Simulation summary

Ga3PAs2 [P3m1], uniaxial strain ∥ [1-100]: -3% by GFN1-xTB (tight binding) → cell volume per atom 23 Å^3/atom
In2GaN3 (indium gallium nitride) [Pm], uniaxial strain ∥ [010]: +1.2% by GFN1-xTB (tight binding) → cell volume per atom 16 Å^3/atom
Ni2RuIrZr2Si4 [C222] by PET-OMat-S (machine-learned potential) → cell volume per atom 15 Å^3/atom
ZrTa2N3 (zirconium tantalum nitride) [C2/m], uniaxial strain ∥ [001]: +1.5% by PET-OMat-S (machine-learned potential) → cell volume per atom 11 Å^3/atom
TaNbO5 (tantalum niobium oxide) [Pm], pressure: 6 GPa by PET-OMat-S (machine-learned potential) → cell volume per atom 14 Å^3/atom
ordered Hf0.2Zr0.8N [R-3m] by DFT-PBE → cell volume per atom 12 Å^3/atom
Ni2CuSn intermetallic [Ama2], under biaxial strain of +0.5% in the (001) plane by MACE-MPA-0 (machine-learned potential) → cell volume per atom 13 Å^3/atom; vs measured: unstrained Ni2CuSn (Fm-3m): volume = 13.05 Å³/atom (diffraction)
KSbO3 [Fd-3m] by DFT-PBEsol → cell volume per atom 14 Å^3/atom; vs measured: KSbO3 (R-3): volume = 15.11 Å³/atom (diffraction)
InGaZnO4 (indium gallium zinc oxide) [R3m] by PET-OMAD-S (machine-learned potential) → cell volume per atom 12 Å^3/atom
2H-WSe2 by DFT (LDA) → cell volume per atom 20 Å^3/atom; vs measured: volume = 20.26 Å³/atom (diffraction)
ZnSiPAs [R3m], under biaxial strain of -1% in the (0001) plane by DFT-PBE → cell volume per atom 21 Å^3/atom
MgZnO2 [P4/mmm] by DFT-PBEsol → cell volume per atom 10 Å^3/atom
MgGeSi2P4 [I-4] by DFT-PBE → cell volume per atom 21 Å^3/atom
Zn4Hg4S5Se3 [Cm], uniaxial strain ∥ [100]: +3% by DFT-PBEsol → cell volume per atom 24 Å^3/atom
Ca2FeTaO6 (calcium iron tantalum oxide) [I4/m] by PET-OMat-S (machine-learned potential) (remark: not the ground state) → cell volume per atom 12 Å^3/atom
CaAl2ZrO6 (calcium aluminum zirconium oxide) [P4/mmm] by MACE-MPA-0 (machine-learned potential) → cell volume per atom 10 Å^3/atom
Cd3S2Se [I-4m2] by DFT (LDA) → cell volume per atom 25 Å^3/atom
BaSrNb2O6 (barium strontium niobium oxide) [P4/mmm], under biaxial strain of +1% in the (100) plane by DFT-PBE → cell volume per atom 14 Å^3/atom
WTa3O8 (tungsten tantalum oxide) [Pmmm], uniaxial strain ∥ [100]: +1.6% by PET-MAD-S 1.6 (machine-learned potential) → cell volume per atom 12 Å^3/atom
ordered Al0.5Ga0.5Sb [P3m1] by DFT-PBE → cell volume per atom 30 Å^3/atom
SrAu2Se4 (strontium gold selenide) [I41/a] by DFT-PBEsol → cell volume per atom 25 Å^3/atom
K2BaSnO4 [C2/m], +3.6% biaxial strain in the (100) plane by DFT-PBEsol → cell volume per atom 18 Å^3/atom
In5Sc3N8 [Cmm2] by DFT-PBEsol → cell volume per atom 15 Å^3/atom
NaInO2 (sodium indium oxide) [R-3m], under biaxial strain of +1.6% in the (0001) plane by SevenNet-0 (machine-learned potential) → cell volume per atom 13 Å^3/atom
ceria (CeO2) [Fm-3m] by vdW-DF-cx+U → cell volume per atom 14 Å^3/atom; vs measured: volume = 13.18 Å³/atom (298 K, diffraction)
hexagonal H2CdO2 by r²SCAN+D3(BJ) → cell volume per atom 10 Å^3/atom; vs measured: H2CdO2 (Cm): volume = 9.85 Å³/atom (diffraction)
CsRbVF7 [Pmmn] by PBE+U → cell volume per atom 20 Å^3/atom
Hf2Zr2Ti3N7 [R3m], -0.75% biaxial strain in the (0001) plane by PET-OMAD-S (machine-learned potential) → cell volume per atom 11 Å^3/atom
ordered Zn0.5Hg0.5I2 [P-4m2], uniaxial strain ∥ [100]: -1.6% by DFT (LDA) → cell volume per atom 36 Å^3/atom
Co2NiSi6 (cobalt nickel silicide) [C2/c] by GFN1-xTB (tight binding) → cell volume per atom 14 Å^3/atom
TaWTi6C8 [P2/m], -0.75% uniaxial strain along [010] by GFN1-xTB (tight binding) → cell volume per atom 9 Å^3/atom
Ga2AlAs3 (gallium aluminum arsenide) [Imm2] by DFT (LDA) → cell volume per atom 22 Å^3/atom